Computed values

Compound, Symmetry, Case, Functional, Remark, Computed band gap [eV], measured
Y5LiIn4, P4/mmm, "ε_[100] = +0.8%, uniaxial", r2SCAN meta-GGA, -, 0.00, -
BaBiSbO6, P312, -, DD-r2SCANH, -, 4.31, -
L12 PtNi3, Pm-3m, +1% biaxial strain in the (111) plane, TM, -, 0.00, -
Ta3Pd, Cmmm, -, PBEsol+DMFT, -, 0.00, -
Cs2RbKCd4P4, C2/m, +2% biaxial strain in the (010) plane, HSE12s, -, 0.81, -
HfPd2Al, P63/mmc, -, HSE06 hybrid DFT, -, 0.00, "HfPd2Al (L2_1, Fm-3m): band gap 0 eV (a metal, no gap)"
YbPd2Pt, P4/mmm, (001) plane strained biaxially by +1.6%, DFT (PBEsol), 4f levels left out, 0.00, -
La2Sb2O4I3Br, I4mm, -, DSH, -, 2.29, -
HfMoO5, Amm2, at 2 GPa, HSE06 hybrid DFT, doubtful, 0.22, -
Cd2Sn2Se3Te, P4mm, in the Pb2Sn2Se3Te lattice, HSE06 hybrid DFT, -, 0.00, -
TaNb2CN2, P3m1, in the TaW2CN2 lattice, MS2, -, 0.00, -
Sr2UP2O10, C2/m, -, r2SCAN meta-GGA, -, 2.51, -
InGa5P2As4, Pm, -, r2SCAN meta-GGA, -, 0.96, -
LaSnSbO6, P312, -, HSE12, -, 5.58, -
Mg2MnCl6, C2/m, magnetic moments reversed on every other (010) plane, B3PW91, -, 5.03, -
Ir2NiAg3, C2/m, -, HSE06 hybrid DFT, -, 0.00, -
weberite-type La3TaO7, -, -, HSE06 hybrid DFT, -, 4.95, band gap 4.6 eV (orthorhombic weberite)
Ni7AuSn8, P-3m1, -, DFT (PBEsol), -, 0.00, -
BaCaAg2As2, P-3m1, "ε_[11-20] = +1.5%, uniaxial", HSE06 hybrid DFT, -, 0.46, -
wolframite-type ferric niobate, -, (001) plane strained biaxially by +2%, r2SCAN meta-GGA, doubtful: two programs disagree under PBEsol, 1.36, "unstrained FeNbO4 (monoclinic, P2/c): optical gap 2.04 eV (powder, diffuse reflectance)"
lanthanum titanium trioxide, P63/mmc, -, MS-PBEl, -, 0.00, LaTiO3 (perovskite): band gap 0.2 eV (Mott insulator)
In2Ga3As5, Imm2, -, DFT-LDA, -, 0.00, "Ga0.6In0.4As (alloy, F-43m): band gap 0.9 eV (polycrystal, direct, n-type, extrapolated to 0 K, optical absorption)"
Zr2IrCo, R-3m, +2.25% [110]/[001] shear strain, HSE06 hybrid DFT, -, 0.00, -
OsRhPtNi, Pmmm, (010) plane strained biaxially by +1.2%, DFT (PBEsol), -, 0.00, -
TiRuCo2Si5, P3m1, -, WC, -, 0.00, -
TaSn3S8, P-3m1, (0001) plane strained biaxially by -1.5%, DFT-LDA, -, 0.00, -
sodium tetrafluoroaurate(III), P4/mmm, -, SG4, -, 0.00, -
Hg2PoTe, P4/mmm, -, HSE06 hybrid DFT, -, 0.00, -
hexagonal LiO, P63/mmc, started as P63/mmc, DFT-LDA, -, 2.29, "optical gap 3.0 eV (powder, 295 K, UV/Vis diffuse reflectance)"
C3IN, P21/m, under an applied pressure of 3 GPa, HSE06+D3, -, 3.65, -
ZrNbCu2Sn4, Cm, under an applied pressure of 16 GPa, r2SCAN meta-GGA, -, 0.00, -
LaScAl2O6, P4/mmm, +1.5% shear strain between [100] and [001], B3LYP, -, 3.74, -